C18H12F4 (P-1): theory against experiment

Volume. Calculations give 10.1 Å³/atom with HSE06+D3, 9.68 Å³/atom with r2SCAN+rVV10, 10.21 Å³/atom with HSE06+D3(BJ) and 9.87 Å³/atom with r2SCAN+D3(BJ). Measurements give 10.41 Å³/atom (183 K, diffraction).